First-principles data

SevenNet-0 (machine-learned potential) run on Mo4C3 [R3m, no. 160] finished: average volume per atom = 11.5 Å³ per atom
DFT (r2SCAN) run on MgCd5S4Te2 [Cm, no. 8], neutral cadmium vacancy (V_{Cd}) (site 3 of 5), calculated in a cell of 36 atoms finished: mean outward displacement of first-shell atoms from the defect site = -0.275 Å, largest host-atom relaxation distance = 0.578 Å
PBEsol+DMFT run on magnesium orthovanadate [Cmce, no. 64], hydrogen incorporated on the oxygen sublattice (H_{O}) (site 1 of 3), 1/16 substitution finished: largest lasting magnetic moment of any d shell in the paramagnetic regime = 1.009 μ_B, largest instantaneous d-shell moment m_inst = 1.653 μ_B
DFT (r2SCAN) run on AlSnS2(1 0 0) surface [I4/mcm, no. 140], 3.9 Å thick film finished: specific surface energy = 0.23 J/m2
DFT (PBEsol) run on ScAu8Ga2 [C2/m], (001) surface, 6.5 Å film finished: mean nearest-neighbour distance = 2.612 Å, separation of the film's two opposite outermost atomic planes = 5.125 Å, shortest interatomic distance = 2.493 Å
DFT (PBEsol) run on ScBiSe3 [P2_1/m, no. 11] finished: m_e* = 0.54 mₑ
DFT (PBEsol) run on Ca3Hg2As3P [Cm, no. 8] finished: density of electronic states g(E) within roughly 0.4 eV on either side of the Fermi level = 0.134 states/eV per atom, mixing energy relative to Ca3Hg2As4 and Ca3Hg2P4 in the C2/m structure = 8.299 meV/atom
TPSS run on SnSi8C [Cm], neutral Si vacancy (site 7 of 8), 30-atom cell, from the pure elements (remark: doubtful: it includes the strain energy of another functional's geometry) finished: defect formation enthalpy ΔH_f = 0.79 eV
DFT (r2SCAN) run on SmH2 [Fm-3m] finished: formation energy from the elements = -0.73 eV/atom; vs expt.: formation enthalpy -223.8 kJ/mol
DFT (PBEsol) run on MgZr6Al [P4/mmm, no. 123], tin incorporated on the aluminum sublattice (Sn_{Al}), 1/4 substitution finished: density of electronic states g(E) within roughly 0.4 eV on either side of the Fermi level = 0.932 states/eV per atom
DFT (r2SCAN) run on V3PdCu [I4mm, no. 107], neutral palladium vacancy (Vac_{Pd}), calculated in a cell of 25 atoms finished: mean outward displacement of first-shell atoms from the defect site = -0.055 Å, largest host-atom relaxation distance = 0.204 Å
SevenNet-l3i5 (machine-learned potential) run on Ca4Pd2N [I4/mmm], P substituting for N, 1 in 5 finished: substitutional energy = 0.61 eV